Compound	Symmetry	Case	Theory	Remark	Result	observed
Cd6S5Se	P31m	neutral S vacancy (site 2 of 2), 36-atom supercell	r²SCAN	-	theoretical widest gap near the Fermi level 1.947 eV; theoretical gap between filled and empty levels 1.947 eV	-
magnesium zirconium titanium oxide (MgZrTiO5)	Cmc21	-	GW (G0W0@r2SCAN)	-	theoretical widest gap near the Fermi level 5.604 eV; theoretical gap between filled and empty levels 5.604 eV	-
cuprite red copper oxide	-	-	CAM-B3LYP	-	theoretical widest gap near the Fermi level 5.391 eV; theoretical gap between filled and empty levels 5.391 eV	band gap = 2.16 eV
zinc hafnium oxide (Zn2HfO4)	C2/m	-	r2SCANh	-	theoretical widest gap near the Fermi level 4.251 eV; theoretical gap between filled and empty levels 4.251 eV	-
CuIn2Se3Cl	P1	neutral In vacancy (site 2 of 2), 35-atom supercell	HSE	doubtful	theoretical widest gap near the Fermi level 1.099 eV	-
Rb2MnF5	P4/mmm	-	PBE0	-	theoretical widest gap near the Fermi level 4.963 eV; theoretical gap between filled and empty levels 4.963 eV; largest spin moment on one atom 3.459 μB	ordered moment = 3.3 μB (for Mn, give or take 0.1, by neutron diffraction, on a powder)
CrPO5	Cc	-	HSE	-	theoretical widest gap near the Fermi level 3.395 eV; theoretical gap between filled and empty levels 3.395 eV; largest spin moment on one atom 0.905 μB	-
Zn3S2Te	R3m	neutral Te vacancy, 24-atom supercell	r2SCAN0	-	theoretical widest gap near the Fermi level 2.318 eV; theoretical gap between filled and empty levels 2.318 eV	-
SnSb2Te4	R-3m	Sc substituting for Sb, 1 in 8	revPBE0	-	theoretical widest gap near the Fermi level 1.391 eV; theoretical gap between filled and empty levels 1.391 eV	-
biphosphammite (H6PNO4)	-	Sb replacing P, 1-in-4 replacement	rSCAN	-	theoretical widest gap near the Fermi level 4.156 eV; theoretical gap between filled and empty levels 4.156 eV	undoped H6PNO4 (I-42d): optical gap = 6.8 eV (approximate one-photon absorption edge)
In4Al3P2As5	P1	Sn replacing As (site 2 of 5), 1-in-10 replacement	HSE	-	theoretical widest gap near the Fermi level 0.574 eV; theoretical gap between filled and empty levels 0.000 eV	-
scandium gallium nitride (Sc3GaN4)	C2/m	Sn replacing Ga, 1-in-4 replacement	r2SCAN+SOC	-	theoretical widest gap near the Fermi level 1.080 eV; theoretical gap between filled and empty levels 0.000 eV	-
alpha-TeO2	P41212	-	HSE	-	theoretical widest gap near the Fermi level 4.144 eV; theoretical gap between filled and empty levels 4.144 eV	optical gap = 3.5 eV
scandium thallium telluride (ScTlTe2)	R-3m	Br replacing Te, 1-in-14 replacement	HSE	-	theoretical widest gap near the Fermi level 0.886 eV; theoretical gap between filled and empty levels 0.000 eV	-
silicon(IV) oxide	C2/m	-	BLYP	-	theoretical widest gap near the Fermi level 5.651 eV; theoretical gap between filled and empty levels 5.651 eV	SiO2 (quartz, P3121): band gap = 9.0 eV (approximate)
lanthanum yttrium oxide (La3YO6)	R-3	Ti replacing Y (site 1 of 2), 1-in-4 replacement	r2SCAN+rVV10	doubtful: the run may have ended in a false, metastable or unconverged electronic or spin state	theoretical widest gap near the Fermi level 3.849 eV; theoretical gap between filled and empty levels 0.000 eV	-
Mg2SiO4	Fd-3m	-	DD-PBE0	-	theoretical widest gap near the Fermi level 8.756 eV; theoretical gap between filled and empty levels 8.756 eV	Mg2SiO4 (forsterite, olivine, Pnma): band gap = 8.8 eV (approximate)
tetragonal strontium titanium trioxide	I4/mcm	Re replacing Ti, 1-in-8 replacement	HSE	doubtful	theoretical widest gap near the Fermi level 1.434 eV	undoped SrTiO3 (perovskite, I4/mcm): band gap = 3.26 eV (single crystal, 3 K, optical absorption)
YCrO4F	C2/m	N replacing O (site 1 of 3), 1-in-16 replacement	HSE	-	theoretical widest gap near the Fermi level 2.187 eV; theoretical gap between filled and empty levels 2.187 eV; net spin moment of the cell 1 μB; largest spin moment on one atom 0.670 μB	-
indium gallium antimonide (In3GaSb4)	P-4m2	-	HISS	-	theoretical widest gap near the Fermi level 0.699 eV; theoretical gap between filled and empty levels 0.699 eV	-
breyite (monocalcium silicate)	P-1	Sr replacing Ca (site 1 of 3), 1-in-6 replacement	HISS	-	theoretical widest gap near the Fermi level 7.461 eV; theoretical gap between filled and empty levels 7.461 eV	-
CaWO4	C2/c	Mo substituting for W, 1 in 4	r2SCANh	-	theoretical widest gap near the Fermi level 4.883 eV; theoretical gap between filled and empty levels 4.883 eV	-
barium thorium copper sulfide (Ba2ThCu2S5)	C2/m	neutral S antisite on the Cu site, 30-atom supercell	HSE	-	theoretical widest gap near the Fermi level 1.111 eV; theoretical gap between filled and empty levels 0.534 eV; net spin moment of the cell 1 μB; largest spin moment on one atom 0.220 μB	undoped Ba2ThCu2S5 (C2/m): band gap = 1.86 eV (single crystal, single-crystal optical measurement)
CdZn2S2Te	Imm2	Cu replacing Zn, 10% Cu doping	GGA-PBEsol	-	theoretical widest gap near the Fermi level 0.476 eV; theoretical gap between filled and empty levels 0.000 eV	-
Rb3VCO8	Cm	-	HSE	-	theoretical widest gap near the Fermi level 4.175 eV; theoretical gap between filled and empty levels 4.175 eV	-
rubidium thallium iodide (RbTl3I4)	Cmmm	neutral interstitial O, 32-atom supercell	DSH	-	theoretical widest gap near the Fermi level 3.398 eV; theoretical gap between filled and empty levels 3.398 eV	-
calcium scandium copper selenide (CaScCuSe3)	P21/m	-	r2SCAN+D3(BJ)	-	theoretical widest gap near the Fermi level 0.555 eV; theoretical gap between filled and empty levels 0.555 eV	-
2H-ScCuO2	P63/mmc	Ir replacing Sc, 1-in-8 replacement	DD-RSH-CAM	-	theoretical widest gap near the Fermi level 4.430 eV; theoretical gap between filled and empty levels 4.430 eV	undoped ScCuO2 (phase not stated): optical gap = 3.3 eV
spinel ZnGa2O4	Fd-3m	Be substituting for Zn, 1 in 4	HSE	-	theoretical widest gap near the Fermi level 4.678 eV; theoretical gap between filled and empty levels 4.678 eV	-
barium lanthanum tantalum oxide (Ba2LaTaO6)	R-3	Hf replacing Ba, 12.5% Hf doping	r2SCAN0	-	theoretical widest gap near the Fermi level 4.165 eV; theoretical gap between filled and empty levels 2.081 eV	-
Ge2As2Te5	P-3m1	W substituting for As, 1 in 8	HSE	-	theoretical widest gap near the Fermi level 0.322 eV; theoretical gap between filled and empty levels 0.322 eV; net spin moment of the cell 3 μB; largest spin moment on one atom 2.009 μB	-
orthorhombic barium silicide	-	-	revTPSS	-	theoretical widest gap near the Fermi level 0.851 eV; theoretical gap between filled and empty levels 0.851 eV	band gap = 1.24 eV (diffuse reflectance)